Formula, Symmetry, Case, experiment, Functional, Remark, Result
In2BiSbSe4, "P2/m, no. 10", +1.6% (001) biaxial strain, -, vdW-DF2, without LO-TO splitting, highest optical phonon frequency at Γ 127 cm-1
Ba3PtO4, "I4/mmm, no. 139", -1% (001) biaxial strain, -, r²SCAN, -, a 6.335 angstrom; c lattice constant 7.154 angstrom; crystal density 7.762 g/cm^3; avg. NN distance r_NN 2.293 angstrom; d_min(Pt–first shell) 2.029 angstrom; maximum first-shell Pt–neighbour separation r_max 2.029 angstrom
YTi2Mn3, "P4/mmm, no. 123", -, -, r²SCAN, doubtful; without LO-TO splitting, highest optical phonon frequency at Γ 224 cm-1
MgCdCu2O4, "R3m, no. 160", -, -, SevenNet-l3i5 (machine-learned potential), -, elastic constant C44 9.70 GPa; Poisson's ratio (Voigt–Reuss–Hill average) 0.433; aggregate compressional wave velocity V_P 5.035 km/s; shear sound speed (polycrystalline) 1.734 km/s; elastic Debye temperature θ_D 249.0 K
Y2CuAgC, "P4/mmm, no. 123", -, -, GGA-PBEsol, -, volume 18.3 Å^3/atom
Al2Cu3Ge, "R-3m, no. 166", -, -, r²SCAN+SOC, -, formation enthalpy 0.03 eV per atom
Ga3AlNAs3, Pm, +0.5% biaxial strain in the (001) plane, -, HSE06, -, elastic strain energy 0.341 meV atom⁻¹; mean in-plane stress σ_∥ (positive = tensile) 0.956 GPa
Sr2CuZnO4, "P4/mmm, no. 123", +1% (001) biaxial strain, -, CHGNet 0.3.0 (machine-learned potential), -, lowest optical phonon frequency at Γ (imaginary shown as negative) 21.70 cm-1
Cs2LiIrCl6, "P-3m1, no. 164", -, -, GGA-PBEsol, doubtful, harmonic mean of the directional hole effective masses 2.559 m0
Mg6Se5S, P-62m, -, -, LDA, -, harmonic mean of the directional hole effective masses 0.419 m0
AlPSnS, "P3m1, no. 156", -, -, HSE06+D3, -, calculated E_gap 1.65 eV
PtNb2S4Se2, "C2/m, no. 12", -, -, HSE06+D3(BJ), -, density of electronic states g(E) within roughly 0.2 eV on either side of the Fermi level 0.134 states/eV per atom
MgHg2Be3S6, "Cm, no. 8", -, -, r²SCAN, -, harmonic mean of the directional hole effective masses 0.725 m0; max. Γ phonon freq. (computed cell) 597.9 cm-1
BaTaP2, "R-3m, no. 166", -, -, r²SCAN+SOC, -, density of electronic states g(E) within roughly 0.2 eV on either side of the Fermi level 0.550 states/eV per atom; average Fermi velocity 4.305 10⁵ m/s
TiNbGe2Si2, "F222, no. 22", -, -, HSE06, -, volume 15.0 Å^3/atom
TaNbAl, "I4mm, no. 107", -, -, SOGGA, -, volume 16.9 Å^3/atom
HgZn4SSe4, R3m, -, -, Stillinger-Weber (force field), -, elastic constant C44 25.15 GPa; Poisson's ratio (Voigt–Reuss–Hill average) 0.323; aggregate compressional wave velocity V_P 4.163 km/s; shear sound speed (polycrystalline) 2.131 km/s; elastic Debye temperature θ_D 249.2 K
Os3As2, P-3m1, +3% shear strain between [0001] and [11-20], -, GGA-PBEsol, -, density of electronic states g(E) within roughly 0.2 eV on either side of the Fermi level 0.702 states/eV per atom; elastic strain energy 4.035 meV atom⁻¹; shear stress τ 2.754 GPa
CaIrSn, "P4/nmm, no. 129", -, -, GGA-PBEsol, -, calculated E_gap 0.00 eV
TiTaMg2, "P4/mmm, no. 123", at the lattice parameters of TiTaIn2, -, HISS, -, calculated E_gap 0.00 eV
tialite (aluminum titanate), -, +1.5% (100) biaxial strain, "unstrained Al2TiO5 (orthorhombic, Cmcm): refractive index = 2.04 (at 589 nm, greatest principal value)", r²SCAN+D3(BJ)-ATM, -, average high-frequency dielectric constant 3.859; static refractive index n(0) averaged over directions 1.964
CdY2Ag, P4/mmm, -1.2% biaxial strain in the (001) plane, -, r²SCAN, -, a 3.620 angstrom; c lattice constant 7.573 angstrom; crystal density 6.661 g/cm^3; avg. NN distance r_NN 3.158 angstrom; d_min(Ag–first shell) 3.131 angstrom; maximum first-shell Ag–neighbour separation r_max 3.131 angstrom
NaAg3ZrS4, P-43m, -, -, GGA-PBEsol, -, volume 24.3 Å^3/atom
Pb4SnS4Se, "R-3m, no. 166", +2% (0001) biaxial strain, -, vdW-DF-cx, -, elastic strain energy 4.824 meV atom⁻¹; mean in-plane stress σ_∥ (positive = tensile) 1.492 GPa
RuWCN, Pmn21, -, -, PET-OMAD-S (machine-learned potential), -, lowest optical phonon frequency at Γ (imaginary shown as negative) 128.1 cm-1
FeZn5, "R32, no. 155", -, -, SevenNet-l3i5 (machine-learned potential), not the ground state, formation enthalpy -0.01 eV per atom
ScAgGa, "P-6m2, no. 187", "under uniaxial strain of +1.5% in the [1-100] direction, other dimensions fixed", -, mBEEF, -, density of electronic states g(E) within roughly 0.2 eV on either side of the Fermi level 0.673 states/eV per atom; average Fermi velocity 4.525 10⁵ m/s; elastic strain energy 2.873 meV atom⁻¹; uniaxial normal stress (compression negative) 3.074 GPa
LaYSe3, Pnma, -, -, PET-OMat-S+D3(BJ) (machine-learned potential), -, G_VRH 23.40 GPa; aggregate Young's modulus Y (VRH) 61.80 GPa; Poisson's ratio (Voigt–Reuss–Hill average) 0.321; aggregate compressional wave velocity V_P 3.972 km/s; shear sound speed (polycrystalline) 2.042 km/s; elastic Debye temperature θ_D 225.6 K
MgCd4S2Se3, "R3m, no. 160", -3% uniaxial deformation along [0001], -, HSE06, -, calculated E_gap 1.90 eV
Ge2SSe3, "P-3m1, no. 164", -, -, rVV10, -, volume 22.9 Å^3/atom
Ni4CuAgAl6, "C2/m, no. 12", -, -, GGA-PBEsol, -, density of electronic states g(E) within roughly 0.4 eV on either side of the Fermi level 0.291 states/eV per atom; G_VRH 63.24 GPa; aggregate Young's modulus Y (VRH) 167.0 GPa; Poisson's ratio (Voigt–Reuss–Hill average) 0.320; aggregate compressional wave velocity V_P 6.188 km/s; shear sound speed (polycrystalline) 3.182 km/s
SiC, Cmmm, -0.8% biaxial strain in the (001) plane, unstrained SiC (R3m): volume = 10.33 Å³/atom (diffraction), PET-OMat-S+D3(BJ) (machine-learned potential), -, volume 14.3 Å^3/atom